First-principles data

Crystal	Symmetry	Functional	E_f [eV/atom]	measured
Al2RhSe5	C2/m	r2SCAN	-0.79	-
ZrMoGa₃	Cm, monoclinic	r2SCAN	-0.38	-
RbVF3	P63cm	r2SCAN+U	-2.99	-
Ni5Fe6SiO16	P2/m	r2SCAN	-1.66	-
lanthanum nickel manganite (La₂NiMnO₆)	C2, monoclinic	r2SCAN+U	-2.81	-
Cs₂Fe₂HfO₃(PO₄)₂	R32, rhombohedral	HSE06	-2.43	-
β-tellurium dioxide	-	r2SCAN+D4	-1.10	formation enthalpy -320.7 kJ/mol (powder, 298.15 K, acid-solution calorimetry in 5 N HCl)
MgPdBi2	I4/mmm	r2SCAN+rVV10	-0.24	-
Al₃SbO₆	P-3, trigonal	r2SCAN+rVV10	-2.88	-
6H-BaTcO₃	-	r2SCAN	-2.42	-
tricobalt boride (Co₃B)	Cmcm, orthorhombic	r2SCAN	-0.10	-
chromium titanium aluminum carbide (TiCr₂AlC₂)	P6₃/mmc, hexagonal	r2SCAN	-0.43	-
Ti3VFe4Sb4	Pm	r2SCAN	-0.19	-
CaMnSi	P4/nmm	r2SCAN	-0.53	-
Nb₃Mn	Pm-3n, cubic	PBEsol	0.04	-
Ga₃Te₂	P-3m1, trigonal	r2SCAN+rVV10	-0.31	-